Simulation summary

Ag2 As2 Ba1 Ca1 (P$\bar{3}$m1); BEEF-vdW (remark: without LO-TO splitting); highest zone-center phonon 180 cm⁻¹
Au2HgSiS3Te (Cm), +2.25% biaxial strain in the (001) plane; r2SCAN (remark: without LO-TO splitting); highest zone-center phonon 505 cm⁻¹
CaLaPd2As2 (P-3m1); vdW-DF-cx (remark: without LO-TO splitting); highest zone-center phonon 230 cm⁻¹
Cl1 Na1 Pb1 Se1 (R3m); PBEsol (remark: without LO-TO splitting); highest zone-center phonon 167 cm⁻¹
Na2SeI4 (I4/mmm); SevenNet-0 (machine-learned potential) (remark: without LO-TO splitting); highest zone-center phonon 140 cm⁻¹
CsCl-type KH (Pm$\bar{3}$m), +1.2% biaxial strain in the (001) plane; PBEsol (remark: without LO-TO splitting); highest zone-center phonon 403 cm⁻¹
Mn7 S3 Te4 (Imm2), on the lattice of Zn7S3Te4; PBEsol (remark: without LO-TO splitting); highest zone-center phonon 324 cm⁻¹
Al1 As1 B3 P3 (Pm); LDA (remark: without LO-TO splitting); highest zone-center phonon 774 cm⁻¹
Al5 Bi2 P1 Sb2 (R3m), -0.8% biaxial strain in the (0001) plane; PBEsol (remark: without LO-TO splitting); highest zone-center phonon 409 cm⁻¹
Co4 Ni1 Pd1 (P2/m); r2SCAN (remark: without LO-TO splitting); highest zone-center phonon 298 cm⁻¹
ordered Mg$_{0.25}$Zn$_{0.75}$Te (R3m); PBEsol (remark: without LO-TO splitting); highest zone-center phonon 281 cm⁻¹
Ag6 Al1 (C2/m); PBEsol (remark: without LO-TO splitting); highest zone-center phonon 203 cm⁻¹
ordered AlAs$_{0.8}$Sb$_{0.2}$ (I$\bar{4}$m2); PBEsol (remark: without LO-TO splitting); highest zone-center phonon 374 cm⁻¹
Ag1 Ba1 La1 S3 (Cmcm), +3% uniaxial strain along [001]; MACE-MPA-0 (machine-learned potential) (remark: without LO-TO splitting); highest zone-center phonon 252 cm⁻¹
FeAl (Imma), at 6 GPa; PBEsol (remark: without LO-TO splitting); highest zone-center phonon 427 cm⁻¹
Al2 Cd1 S4 (R$\bar{3}$m); HSE06+D3(BJ) (remark: without LO-TO splitting); highest zone-center phonon 606 cm⁻¹; vs experiment: Al2 Cd1 S4 (I-4): highest zone-centre phonon = 446.9 cm⁻¹ (single crystal, Raman scattering at room temperature)
Hf1 Pt10 Ta1 (C2/m), -3% biaxial strain in the (001) plane, other dimensions held; CHGNet 0.3.0 (machine-learned potential) (remark: without LO-TO splitting); highest zone-center phonon 175 cm⁻¹
Au1 Na3 O1 (Pm$\bar{3}$m), +3% biaxial strain in the (001) plane, other dimensions held; PBEsol (remark: without LO-TO splitting); highest zone-center phonon 372 cm⁻¹
Hf1 Hg1 N2 (R$\bar{3}$m); PET-OMat-S (machine-learned potential) (remark: without LO-TO splitting); highest zone-center phonon 705 cm⁻¹
O5 Sc2 Sr2 (C2/m); r2SCAN (remark: without LO-TO splitting); highest zone-center phonon 610 cm⁻¹
TiRhAs (F-43m); optB88-vdW (remark: without LO-TO splitting); highest zone-center phonon 240 cm⁻¹
Al1 Pt1 Si1 (F$\bar{4}$3m); PBEsol (remark: without LO-TO splitting); highest zone-center phonon 297 cm⁻¹
As2 Li1 Ti6 (P$\bar{6}$2m); PBEsol (remark: without LO-TO splitting); highest zone-center phonon 594 cm⁻¹
Al1 Bi2 Ga2 Sb5 (R3m); r2SCAN (remark: without LO-TO splitting); highest zone-center phonon 312 cm⁻¹